Computed values

r2SCAN+D3(BJ)-ATM predicts that AlTaO4 (F-43m) (on the lattice of GaTaO4) has a static permittivity of 3.6.

optB88-vdW gives Rb4Sn3GeSb2Bi2 (Cm) (remark: doubtful: it includes the strain energy of another functional's geometry) an energy of mixing from Rb2Sn2SbBi and Rb2Ge2SbBi in the P3m1 structure of 7.404 meV/atom.

r2SCAN predicts that ZnMg2O3 (Cc, No. 9) (-2.4% isotropic strain within the (001) plane) has a longest distance from Zn to its first shell of neighbours of 1.973 Å and a strain normal to the (001) plane of 1.602 %.

LAK predicts that fcc silver (+3% isotropic strain within the (111) plane) (remark: doubtful) has an energy relative to the unstrained cell of 11.84 meV/atom.

HISS predicts that Ni3PtGe2 (P4mm, No. 99) has a calculated band gap of 0.00 eV.

PBEsol predicts that Al4GaSb5 (Cm, No. 8) has a lowest optical phonon at the zone centre (negative if imaginary) of 52.21 cm⁻¹.

r2SCAN predicts that CdAuNiSr (R3m, No. 160) (+1.5% isotropic strain within the (11-20) plane) has a lowest optical phonon at the zone centre (negative if imaginary) of 69.24 cm⁻¹.

MACE-MPA-0 (machine-learned potential) predicts that Rh2V5Ta (P-4m2, No. 115) (remark: without LO-TO splitting) has a top optical phonon of 250 cm⁻¹.

r2SCAN predicts that BiScBa2O6 (R-3, No. 148) (remark: doubtful) has an energy of formation of -2.71 eV per atom.

LDA gives CaB2O4 (Cccm) a volume of 9.3 Å³ per atom. Measurements on CaB2O4 (Pccn) find a volume of 10.35 Å³/atom (diffraction).

HSEsol predicts that Sc3Bi2Se (Immm) (remark: without LO-TO splitting) has a top optical phonon of 235 cm⁻¹.

optB88-vdW gives NaAu (Cmcm) (remark: doubtful: it includes the strain energy of another functional's geometry) an energy of formation of -0.34 eV per atom.

r2SCAN gives Mo5Ta3 (P4mm, No. 99) a volume of 16.4 Å³ per atom.

rMS-RPBEl predicts that PdNb (Pmma, No. 51) has a density of states within about 0.2 eV of the Fermi level of 0.929 states/eV per atom and a mean Fermi velocity of 3.778 10⁵ m/s.

r2SCAN gives EuFeGe3 (I4mm) (remark: without LO-TO splitting) a top optical phonon of 297 cm⁻¹.

HSE06 gives Cd5S2Se3 (Imm2) a calculated band gap of 1.68 eV.